First-principles data

Task: estimate the a Pourbaix diagram (r2SCAN, with tabulated energies of ions and oxides) result for the thallium palladium selenide TlPd2Se3 [P-3m1].
Answer: fraction of non-O, non-H atoms dissolved or released as gas at pH 1 and 0.8 V 67 %, Pilling–Bedworth ratio for the O-containing solids formed at pH 1 and 0.8 V 0.4 and energy above the Pourbaix hull at pH = 1 and E = 0.8 V 0.18 eV atom⁻¹